Calculated properties

compound; space group; case; experiment; method; remark; theoretical bandgap energy [eV]
Rh2In3; P-3m1, No. 164; -; -; HSE12s; -; 0.00
NiAlSn; F-43m, No. 216; -; -; r2SCAN; -; 0.00
ordered Si1.5Ge0.5C; Cm, No. 8; biaxial ε_∥ = +0.75%, (001) plane; -; r2SCAN; -; 0.00
Mn2NiIn3; P4/mmm, No. 123; -; -; LAK; -; 0.00
Pt5Ni3; R-3m; -; -; r2SCAN; -; 0.00
Ag3SF2; Immm; -; -; LDA; -; 0.00
ordered FrBr0.2Cl0.2I0.6; P1, No. 1; P1 configuration, 40% heteroatomic pairs; -; HSE06; -; 4.49
ordered ReSe1.5Te0.5; P3m1, No. 156; -; -; r2SCAN+rVV10; -; 0.00
osmium(VIII) oxide (OsO4); I-42m, No. 121; -; -; MS-B86bl; -; 3.58
Sr2Co3O5; Cmmm, No. 65; -; -; LDA; -; 0.00
C4H20B4Cl2N2O6; P-1; at 1 GPa; -; revM06; -; 7.32
ZrFe2Sb; P63/mmc; -; -; HSE12; not the ground state; 0.00
Y2BiTe; Fd-3m, No. 227; -; -; TM; -; 0.00
C28H26Pb2; P-1, No. 2; -; -; rVV10; -; 0.75
Co3Cu2; R-3m; -; -; PBEsol; -; 0.00
WFe2AuN; P4/mmm, No. 123; -; -; HSE06; not the ground state; 0.00
Ga5H9; I4mm; at 2 GPa; -; GW (G0W0 from PBEsol); -; 3.33
ordered Cd0.75Hg0.25Se0.25S0.75; P1, No. 1; -; -; HSE06; -; 1.33
wurtzite indium(III) arsenide; -; -; InAs (wurtzite, P63mc): band gap 0.48 eV (nanostructure, 10 K, polarized photocurrent spectroscopy); HSE06; -; 0.47
Sn2Cr3Se8; C2/m; -; -; HSE06; -; 0.00
ZnIn3AsTe4; P1, No. 1; P1 configuration, 50% heteroatomic pairs; -; PBEsol; -; 0.60
MgGa2HfO6; R3, No. 146; uniaxial [0001] strain of -1.5%; -; HSE06; -; 5.56
kyanite (Al2SiO5); P-1, No. 2; -; band gap 9.4 eV (kyanite, 300 K, normal-incidence specular reflectance); M05; -; 9.17
BaB2PbO6; R-3, No. 148; -; -; PBEsol; -; 2.04
Ag2AuCu5; Cmmm; -; -; WC; -; 0.00
C6H8B2Te4; P-1, No. 2; -; -; DD-PBE0; -; 3.09
pyrite-type GeN2; -; uniaxially strained by -3% along [111], zero transverse strain; -; evGW@r2SCAN; -; 4.72
ordered W1.5Mo0.5CuAl5; P4/mmm, No. 123; -; -; TM; -; 0.00
ZnHgSeTe; Pmm2; -; -; HSEsol; -; 0.57
ZnInAsSe; R3m, No. 160; -; -; r2SCAN; -; 0.61
Mg4Pt3In; P4/mmm, No. 123; -; -; r2SCAN-L; -; 0.00
ZnMnGe; P4/nmm, No. 129; -; -; LDA; not the ground state; 0.00